Calculated properties

BiTiPb2Se6 (R-3) by GGA-PBEsol => density of states within about 0.2 eV of the Fermi energy 0.510 states/eV per atom
InAlPt6 (P4/mmm), ordered P4/mmm structure with 33% unlike-atom pairs by HSE (remark: doubtful: it includes the strain energy of another functional's geometry) => ΔE vs. Fm-3m order -24.35 meV per atom
Hf2TaS5Te (Cm) by HSE06+D3(BJ) => calculated E_gap 0.00 eV
CuIrWNb (Pmm2) by HSE => calculated E_gap 0.00 eV
Mo4Cr7NbV2Ta2 (I-42m) by r²SCAN => E_form 0.17 eV/atom
FeRuO3 (R3c) by GGA-PBEsol => calculated E_gap 0.00 eV
RuMgO4 (I41/amd) by HSE => calculated E_gap 2.03 eV
CrW2Te4Se2 (P3m1), in the ferromagnetic phase by vdW-DF-cx (remark: doubtful: it includes the strain energy of another functional's geometry) => E_form -0.08 eV/atom
La4PTe2Se (P2/m) by LAK (remark: doubtful: it includes the strain energy of another functional's geometry) => E_form -1.89 eV/atom
GaAl (Amm2) by MACE-MPA-0 (machine-learned potential) => E_form 0.04 eV/atom
InBa4 (I4/m) by r²SCAN => calculated E_gap 0.00 eV
MnWCaP2 (I-4m2) by GGA-PBEsol => mean atomic volume 16.1 Å³ per atom
Ga2MnSe4 (I-4), [001] axis strained uniaxially by +1% by r²SCAN => calculated E_gap 1.65 eV; vs experiment: Ga2MnSe4 (I-4): optical gap = 2.5 eV (at 298 K, from a Tauc plot of absorption, on a single crystal)
Pd2RhNiMg4Sb4 (I222) by PET-OMat-S (machine-learned potential) => lowest zone-centre optic mode frequency (negative when imaginary) 57.37 cm^-1
Al3NiOs2U3 (P-62m) by DFT-LDA => net spin moment 0.39 μ_B/atom
CrAl3 (I4/mmm) by GGA-PBEsol (remark: not the ground state) => mean atomic volume 14.3 Å³ per atom
AuBaO2 (Cmmm) by r²SCAN => density of states within about 0.2 eV of the Fermi energy 0.448 states/eV per atom, VRH shear modulus G 26.77 GPa, polycrystalline Young's modulus (Hill) 72.75 GPa, ν_VRH 0.359, longitudinal sound velocity vl (polycrystalline) 3.768 km s⁻¹, vt (polycrystal) 1.768 km s⁻¹
Ta2ZnO6 (C2), (001) in-plane biaxial strain of +1.2% by r²SCAN => hole effective mass (harmonic mean over directions) 1.947 mₑ, elastic strain energy 2.640 meV per atom, average in-plane stress (σxx + σyy)/2 (tensile > 0) 3.120 GPa
RhNb8 (Fmmm) by MACE-MPA-0 (machine-learned potential) (remark: without LO-TO splitting) => highest phonon wavenumber at q = 0 (without LO–TO splitting) 214 cm^-1
RhAl (C2/m) by DFT-LDA => density of states within about 0.2 eV of the Fermi energy 0.520 states/eV per atom
LuMn2Ge2 (I4/mmm) by LAK => density of states within about 0.2 eV of the Fermi energy 0.513 states/eV per atom, spin polarization P close to the Fermi level -44.96 %, maximum local spin moment 3.717 μ_B; vs experiment: ordered moment = 2.32 μB (polycrystal, for Mn, 2 K, neutron powder diffraction)
HgMgSe2 (Pm) by GGA-PBEsol => ΔE vs. Cm order 0.970 meV per atom
In2Pt2Mg3 (R-3m) by MACE-MPA-0 (machine-learned potential) => C44 16.09 GPa, ν_VRH 0.418, longitudinal sound velocity vl (polycrystalline) 3.314 km s⁻¹, vt (polycrystal) 1.243 km s⁻¹, θD from elastic constants 155.7 K
Al4CaBaSe4Te4 (C222), [010] axis strained uniaxially by +1.5% by r²SCAN => elastic strain energy 0.735 meV per atom, σ (uniaxial, tension positive) 0.520 GPa